Benchmark for CaS2O3·6H2O (P-1)

Volume. Measurements give 9.61 Å³/atom (293 K, diffraction). Calculations give 9.09 Å³/atom with r²SCAN+rVV10.

Density. Experiment gives 1.872 g/cm³ (triclinic, 298 K). Calculations give 1.98 g/cm³ with r²SCAN+rVV10.